Calculated properties

magnesium germanium nitride (R-3m, #166), (10-10) in-plane biaxial strain of +1.5%; PBEsol+D3(BJ); calculated smallest direct gap 2.619 eV [observed: MgGeN2 (Pna21): band gap 4.28 eV (film, optical transmittance)]
CdZnFr₂I₆ (P-3m1, #164), at the lattice parameters of Fr₂MgZnI₆; DD-r2SCANH; calculated smallest direct gap 4.045 eV
In2Ga3BP6 (Pmm2); DD-PBE0+SOC; calculated smallest direct gap 0.936 eV
AgCuSc2Se4 (I-42m), +1.5% uniaxial strain along [001]; hybrid DFT (HSE06); calculated smallest direct gap 2.341 eV
LuAgOSe (P4/nmm); HSE03; calculated smallest direct gap 1.615 eV
Be₂LiNaAs₂ (P-3m1, #164); hybrid DFT (HSE06); calculated smallest direct gap 2.553 eV
Ca₃SeC₃ (P-6m2, #187), ε_[0001] = -1.5%, uniaxial; B3LYP; calculated smallest direct gap 3.266 eV; energy relative to the unstrained cell 1.798 meV/atom; uniaxial stress, positive in tension -1.970 GPa
BaLuO6I (P312); hybrid DFT (HSE06); calculated smallest direct gap 4.297 eV
AlScCs₂Te₄ (C2, #5), +3% biaxial strain in (001), no Poisson relaxation; DD-r2SCANH; calculated smallest direct gap 3.792 eV
Hf₂ZrSSe₅ (P3m1, #156); hybrid DFT (HSE06); calculated smallest direct gap 1.742 eV
CuLuSe₂ (Pnma, #62); hybrid DFT (HSE06); calculated smallest direct gap 2.327 eV
AlScN₂ (R3m, #160), 6 GPa; hybrid DFT (HSE06); calculated smallest direct gap 4.420 eV
delafossite YCuO2 (R-3m), +2% biaxial strain in the (11-20) plane; vdW-DF3-opt1; calculated smallest direct gap 2.741 eV
chalcopyrite copper aluminum disulfide, (110) in-plane biaxial strain of -3%; HISS; calculated smallest direct gap 3.388 eV; energy relative to the unstrained cell 16.93 meV/atom; mean in-plane stress, positive in tension -4.943 GPa [observed: unstrained CuAlS2 (chalcopyrite, I-42d): band gap 3.49 eV]
BeCd2ZnS4 (R3m); hybrid DFT (HSE06); calculated smallest direct gap 2.598 eV
AuRb₃SeS (R3c, #161), at the lattice parameters of K₃AuSeS; hybrid DFT (HSE06); calculated smallest direct gap 3.372 eV